Calculated properties

At the PET-OMat-S (machine-learned potential) level, Ba₃SrCa₂S₆ [Cm, No. 8] shows a V/N of 29.1 Å3/atom.
According to DFT-HSE06, Ti₂Ge₅C₇ [R3m, No. 160] (+2.4% (0001) biaxial strain, out-of-plane dimension fixed) has a calculated band gap E_g of 1.60 eV.
According to DFT (LDA), Na₃BiSe₄ [I4̄2m, No. 121] has an electron effective mass of 0.37 m_e.
At the DFT (LDA) level, Sc₅AuS₈ [F4̄3m, No. 216] shows a formation energy from the elements of -1.78 eV/atom.
At the DFT-PBEsol level, Pt2AuCu2 [C2/m] shows a formation energy from the elements of -0.05 eV/atom.
At the DFT-r2SCAN level, Lu₂BiPO₆ [R3m, No. 160] shows a formation energy from the elements of -2.63 eV/atom.
According to DFT (LDA), HfSSe [P3̄m1, No. 164] has a calculated minimum direct band gap of 1.348 eV.
At the DFT-r2SCAN level, Au₂AlGaS₄ [I4̄, No. 82] shows a V/N of 21.0 Å3/atom.
According to PET-OMAD-S (machine-learned potential), ZrAgGa₂ [P4/mmm, No. 123] (under biaxial strain of -1.5% in the (001) plane) has a strain-induced change in total energy of 4.566 meV per atom and a half-trace of the in-plane stress tensor (compression negative) of -2.898 GPa.
At the DFT-PBEsol level, Mg₂V₂O₇ [C2/m, No. 12] shows a V/N of 12.0 Å3/atom. In experiments on Mg2V2O7 (P-1), the volume is 12.13 Å³/atom (diffraction).
At the r2SCAN+rVV10 level, Lu₂BiSbO₆ [R3, No. 146] shows a calculated minimum direct band gap of 3.597 eV.
According to PET-OMAD-S (machine-learned potential), TaV₃C₄ [Pm3̄m, No. 221] (remark: without LO-TO splitting) has an ω_max(Γ) of 770 cm-1.
According to SevenNet-0 (machine-learned potential), TiSi₃C₄ [P4̄m2, No. 115] has a single-crystal elastic constant C44 of 97.13 GPa, a Poisson's ratio (Voigt–Reuss–Hill average) of 0.319, a longitudinal wave velocity of the polycrystalline aggregate of 9.602 km s⁻¹, a v_t (polycrystal) of 4.947 km s⁻¹ and a Θ_D (elastic) of 740.3 K.
At the DFT-r2SCAN level, Ca₅S₄Se [C2/m, No. 12] shows a lowest ω_opt(Γ) (< 0 if imaginary) of 105.5 cm-1.
At the DFT-HSE06 level, Ti₂N₂O [I4/mmm, No. 139] shows a calculated minimum direct band gap of 2.131 eV.
At the DFT-PBEsol level, Zr₆Si₂P [P6̄2m, No. 189] shows a resistivity ρ at 300 K of 28.9 μΩ·cm.
According to HSE12, ZnTaVO₆ [P1, No. 1] has a calculated band gap E_g of 4.62 eV.
At the SevenNet-0 (machine-learned potential) level, Cu₂MnSiSe₄ [Fmm2, No. 42] shows a Θ_D (elastic) of 213.1 K.
At the AM05+SOC level, Cu3Au-type MnPt₃ shows a DOS within ~0.2 eV of E_F of 0.862 states/eV per atom, a maximum atom-resolved spin moment of 3.670 μB and a maximum absolute site-resolved orbital moment m_orb of 0.017 μB. Measurements on MnPt3 (Pm-3m) find an ordered moment of 3.64 μB (Cu3Au type, for Mn, ordered state).
According to LAK, ScGaAl₂N₄ [Pmm2, No. 25] (under biaxial strain of +1.5% in the (001) plane) has a calculated band gap E_g of 3.36 eV.
According to vdW-DF3-opt1, La2YFe3Si6 [C2/m] has a V/N of 17.3 Å3/atom.
According to DFT-r2SCAN, Sb₆O₈S [R3̄, No. 148] has a formation energy from the elements of -1.22 eV/atom.
According to PBEsol+DMFT, TiSi₂C₃ [Imm2, No. 44] has a calculated band gap E_g of 0.94 eV.
At the DFT-r2SCAN level, Nb₂TiMo [Fm3̄m, No. 225] (at the lattice parameters of Nb₂WMo) shows a dimensionless electron–phonon coupling λ_el-ph of 1.221 and an electron MFP at 300 K of 2.052 nm. Measurements on unstrained Nb2TiMo (alloy, Im-3m) find an electron–phonon coupling constant of 0.55 (by McMillan's formula, McMillan formula from Tc and Debye temperature).